When the indium aluminum gallium telluride In6AlGaTe8 (space group Amm2) is calculated with PBE, the volume per atom is 33.1 Å3/atom. We ran PBE+D3(BJ) on W3MoSe4Te2S2 (space group Pm) and found that its volume per atom is 20.2 Å3/atom. We ran PBE on Fe2Co (space group Fmmm) and found that its volume per atom is 11.5 Å3/atom. We ran PBE on the cobalt platinum silicide CoPtSi4 (space group P4/mmm) and found that its volume per atom is 14.5 Å3/atom. When BiSbTe2Se (space group R3m) is calculated with PET-OMat-S+D3(BJ) (machine-learned potential), the volume per atom is 31.1 Å3/atom. When tetragonal TlInSe2 (space group I4/mcm) is calculated with PBEsol, the volume per atom is 27.0 Å3/atom. In the lab, it shows a volume of 27.77 Å³/atom (diffraction). We ran r2SCAN on Ta2W4C5N (space group Cm) and found that its volume per atom is 10.7 Å3/atom. When Li2ClF (space group P4/mmm) is calculated with r2SCAN+D3(BJ)-ATM, the volume per atom is 12.6 Å3/atom. We ran revPBE on the cesium potassium bismuth oxide CsKBi2O6 (space group Fm-3m) and found that its volume per atom is 17.1 Å3/atom. When the strontium hafnium tin oxide Sr2HfSnO6 (space group I4/m) is calculated with SevenNet-0 (machine-learned potential), the volume per atom is 13.8 Å3/atom. We ran PBE on Na2NbSbO6 (space group R3) and found that its volume per atom is 13.5 Å3/atom. When AgPS3 (space group C2/m) is calculated with PBE, the volume per atom is 25.3 Å3/atom. Measurements on it find a volume of 21.13 Å³/atom (diffraction). We ran PBE on RuNiGeSi (space group P2_1/m) and found that its volume per atom is 13.9 Å3/atom. We ran r2SCAN on the hafnium titanium carbide Hf2TiC3 (space group Cmmm) and found that its volume per atom is 11.8 Å3/atom. We ran PBEsol on La3ZnO4 (space group P-43m) and found that its volume per atom is 22.0 Å3/atom. When Sr2Ir3O8 (space group R-3m) is calculated with SevenNet-0 (machine-learned potential), the volume per atom is 14.4 Å3/atom. When AlBNSb (space group R3m) is calculated with PET-OMat-S (machine-learned potential), the volume per atom is 14.9 Å3/atom. We ran MACE-MPA-0 (machine-learned potential) on Ce2O2Te (space group I4/mmm) and found that its volume per atom is 21.0 Å3/atom. Experiment gives it a volume of 21.38 Å³/atom (diffraction). We ran PBE on Nb3O7F (space group Cmmm) and found that its volume per atom is 12.3 Å3/atom. When the potassium tantalum niobium oxide K2TaNbO6 (space group P4/mmm) is calculated with MACE-MPA-0 (machine-learned potential), the volume per atom is 13.2 Å3/atom. We ran rev-vdW-DF2 on the lead bromide PbBr2 (space group Cmce) (remark: doubtful: a label or description may not fit the structure that was computed) and found that its volume per atom is 36.2 Å3/atom. Experimentally, PbBr2 (Pnma) has a volume of 30.32 Å³/atom (diffraction). We ran MACE-MPA-0+D3(BJ) (machine-learned potential) on Ta3NbN4O4 (space group Cm) and found that its volume per atom is 13.7 Å3/atom. When ilmenite MgSnO3 is calculated with r2SCAN, the volume per atom is 11.3 Å3/atom. We ran EAM (force field) on intermetallic FePt2Ni (space group P4/mmm) and found that its volume per atom is 12.7 Å3/atom. When AgHF2 (space group R-3m) is calculated with r2SCAN, the volume per atom is 14.0 Å3/atom. When zinc-blende InP is calculated with PET-MAD-S 1.6+D3(BJ) (machine-learned potential), the volume per atom is 25.4 Å3/atom. Experiment gives it a volume of 25.41 Å³/atom (diffraction). We ran PET-OMat-S (machine-learned potential) on TaNbO5 (space group Cm) and found that its volume per atom is 14.4 Å3/atom. When SiP2O7 (space group P21/c) is calculated with PBE, the volume per atom is 9.7 Å3/atom. Measurements on SiP2O7 (P63) find a volume of 11.48 Å³/atom (diffraction). We ran PBE on NaLiCO3 (space group C2/m) and found that its volume per atom is 11.5 Å3/atom. In the lab, NaLiCO3 (P1) shows a volume of 10.78 Å³/atom (295 K, diffraction). We ran SevenNet-0 (machine-learned potential) on the barium strontium titanium oxide Ba2SrTi3O9 (space group P-3m1) and found that its volume per atom is 12.9 Å3/atom. When HfNb2CN2 (space group C2/m) is calculated with PBEsol, the volume per atom is 11.0 Å3/atom. We ran PET-MAD-S 1.6 (machine-learned potential) on Zn2Hg2S3Se (space group Pmm2) and found that its volume per atom is 23.4 Å3/atom.